Calculations on Pd with DFT-LDA yield a density of states within about 0.2 eV of the Fermi energy of 2.077 states/eV per atom, a Fermi velocity averaged over the Fermi surface of 3.075 10⁵ m/s, a Voigt–Reuss–Hill shear modulus of 55.20 GPa, a Hill Young's modulus E_H of 153.2 GPa, an elastic constant C11 of 270.7 GPa and an elastic constant C12 of 206.6 GPa. Experimentally, Pd (Fm-3m) has a shear modulus of 44 GPa (fcc), a Young's modulus of 117 GPa (99.5% purity), a C11 of 227.1 GPa (single crystal, 300 K) and a C12 of 176.1 GPa (fcc).

With DFT (PBE), we obtain for tetragonal CoCuIn₂ (P4/mmm) (remark: not the ground state) a density of states within about 0.2 eV of the Fermi energy of 0.338 states/eV per atom, a Fermi velocity averaged over the Fermi surface of 6.720 10⁵ m/s, a DOS spin polarization near E_F of -9.56 % and a largest local magnetic moment (spin contribution) of 0.806 μ_B.

With rSCAN, we obtain for rhombohedral CHfNTi (R3m) a density of states within about 0.2 eV of the Fermi energy of 0.297 states/eV per atom and a Fermi velocity averaged over the Fermi surface of 6.693 10⁵ m/s.

With DFT (PBEsol), we obtain for simple cubic Sb (at 1.5 gigapascals) a density of states within about 0.2 eV of the Fermi energy of 0.456 states/eV per atom and a Fermi velocity averaged over the Fermi surface of 16.43 10⁵ m/s.

With AM05, we obtain for cubic FeHfO₆Sr₂ (Fm-3m) (biaxially strained by +0.8% in the (001) plane) a density of states within about 0.2 eV of the Fermi energy of 0.380 states/eV per atom, a DOS spin polarization near E_F of -99.74 % and a largest local magnetic moment (spin contribution) of 1.709 μ_B.

With GFN1-xTB (tight binding), we obtain for rhombohedral MoNbS₄ (R3m) a density of states within about 0.2 eV of the Fermi energy of 0.746 states/eV per atom, a Voigt–Reuss–Hill shear modulus of 19.71 GPa, a Hill Young's modulus E_H of 52.56 GPa, an elastic constant C11 of 131.9 GPa, an elastic constant C12 of 41.36 GPa and an elastic constant C13 of 12.77 GPa.

With DFT (PBEsol), we obtain for Cu2AgSn (Fm-3m) (+1.5% shear strain between [110] and [001]) a density of states within about 0.2 eV of the Fermi energy of 0.214 states/eV per atom, a Fermi velocity averaged over the Fermi surface of 12.38 10⁵ m/s, a strain-induced change in total energy of 0.637 meV per atom and a shear stress component of 0.904 GPa.

Calculations on HfTi3Si4 (Pm) with rev-vdW-DF2 yield a density of states within about 0.2 eV of the Fermi energy of 0.297 states/eV per atom.

With DFT-LDA, we obtain for WMoN2I2 (P-6m2) (at 5 GPa) a density of states within about 0.2 eV of the Fermi energy of 0.357 states/eV per atom.

Calculations on hexagonal BiPb (P-6m2) with LAK yield a density of states within about 0.2 eV of the Fermi energy of 0.628 states/eV per atom and a Fermi velocity averaged over the Fermi surface of 9.960 10⁵ m/s.

With vdW-DF-cx+U, we obtain for tetragonal AgAuCa₂Sb₄ (P-4m2) (fixed La₂AuAgSb₄ cell) a density of states within about 0.2 eV of the Fermi energy of 0.543 states/eV per atom.

With DFT (PBE), we obtain for monoclinic Fe₄Ni₃Pt (C2/m) a density of states within about 0.2 eV of the Fermi energy of 0.601 states/eV per atom, a DOS spin polarization near E_F of -39.00 % and a largest local magnetic moment (spin contribution) of 2.662 μ_B.

With DFT (PBE), we obtain for trigonal FeLiS₂ (P-3m1) (applied [0001]–[1-100] shear of +1.8%) a density of states within about 0.2 eV of the Fermi energy of 0.830 states/eV per atom, a Fermi velocity averaged over the Fermi surface of 1.271 10⁵ m/s, a DOS spin polarization near E_F of -97.27 % and a largest local magnetic moment (spin contribution) of 0.946 μ_B.

With DFT-LDA, we obtain for tetragonal CoNi₂Pd (P4/mmm) a density of states within about 0.2 eV of the Fermi energy of 1.253 states/eV per atom, a Fermi velocity averaged over the Fermi surface of 2.758 10⁵ m/s, a DOS spin polarization near E_F of -65.94 % and a largest local magnetic moment (spin contribution) of 1.748 μ_B.

Calculations on Fe2CoNi2 (I4mm) with DFT (PBEsol) (remark: doubtful) yield a density of states within about 0.2 eV of the Fermi energy of 0.995 states/eV per atom and a DOS spin polarization near E_F of -59.66 %.

With optB88-vdW, we obtain for PtNi2Al3 (Fmm2) (+1.2% uniaxial strain along [100]) a density of states within about 0.2 eV of the Fermi energy of 0.392 states/eV per atom.

Calculations on NiCu4Al2 (R3m) (+2.25% biaxial strain in the (0001) plane, other dimensions held) with DFT (PBEsol) yield a density of states within about 0.2 eV of the Fermi energy of 0.401 states/eV per atom.

With r2SCAN meta-GGA, we obtain for 9R Li (R-3m) (+2% uniaxial strain along [0001], other dimensions held) a density of states within about 0.2 eV of the Fermi energy of 0.460 states/eV per atom, a Fermi velocity averaged over the Fermi surface of 8.415 10⁵ m/s, a strain-induced change in total energy of -0.663 meV per atom and a uniaxial stress (tension positive) of 0.320 GPa.

With WC, we obtain for tetragonal NbO₆Sr₂Ti (P4/mmm) (biaxially strained by -0.8% in the (100) plane) a density of states within about 0.2 eV of the Fermi energy of 0.195 states/eV per atom.

Calculations on trigonal Hf₂Se₄Te₂Ti (P3m1) with r²SCAN+D3(BJ) yield a density of states within about 0.2 eV of the Fermi energy of 0.259 states/eV per atom.

Calculations on BaSrNiSbO6 (F-43m) (on the lattice of BaSrNiBiO6) with r2SCAN meta-GGA (remark: doubtful) yield a density of states within about 0.2 eV of the Fermi energy of 0.161 states/eV per atom.

With DFT (PBE), we obtain for trigonal AlInNSb (P3m1) a density of states within about 0.2 eV of the Fermi energy of 0.223 states/eV per atom.

Calculations on LuAu2In (Fm-3m) with PBE+SOC yield a density of states within about 0.2 eV of the Fermi energy of 0.386 states/eV per atom and a Fermi velocity averaged over the Fermi surface of 8.775 10⁵ m/s.

With optB86b-vdW, we obtain for AgCu3Ni2Sn2 (Amm2) a density of states within about 0.2 eV of the Fermi energy of 0.457 states/eV per atom.

With DFT-LDA, we obtain for Ni3Sn4 (C2/m) a density of states within about 0.2 eV of the Fermi energy of 0.398 states/eV per atom.

With DFT (PBEsol), we obtain for rhombohedral In₂NSb (R3m) a density of states within about 0.2 eV of the Fermi energy of 0.359 states/eV per atom.

With TPSS, we obtain for orthorhombic AsNb₂P (Imm2) ((001) in-plane biaxial strain of +1.6%, no out-of-plane cell relaxation) (remark: doubtful) a density of states within about 0.2 eV of the Fermi energy of 0.171 states/eV per atom and a Fermi velocity averaged over the Fermi surface of 3.123 10⁵ m/s.

With SCAN, we obtain for SrSnP (P4/nmm) a density of states within about 0.2 eV of the Fermi energy of 0.266 states/eV per atom.

With DFT (PBEsol), we obtain for WC-type TeZr (remark: doubtful) a density of states within about 0.2 eV of the Fermi energy of 0.130 states/eV per atom.

Calculations on CuIn (P4/mmm) (started as Cmmm) with WC yield a density of states within about 0.2 eV of the Fermi energy of 0.364 states/eV per atom.

Calculations on zinc-blende NbN (F-43m) with DFT (PBEsol) yield a density of states within about 0.2 eV of the Fermi energy of 0.690 states/eV per atom and a Fermi velocity averaged over the Fermi surface of 3.747 10⁵ m/s.

Calculations on monoclinic CN₃Ti₄ (C2/m) (biaxially strained by +1.2% in the (001) plane) with DFT (PBEsol) yield a density of states within about 0.2 eV of the Fermi energy of 0.363 states/eV per atom, a strain-induced change in total energy of 5.183 meV per atom and an average of the two in-plane principal stresses (tension taken as positive) of 7.362 GPa.